compound  symmetry  observed  theory  calculated band gap [eV]
cubic KMoO₃  Pm3̄m  -  DFT-HSE06  0.0
tetragonal SnSe₂  I4̄2d  SnSe2 (P-3m1): band gap 1.2 eV (300 K, optical absorption)  DFT-HSE06  2.3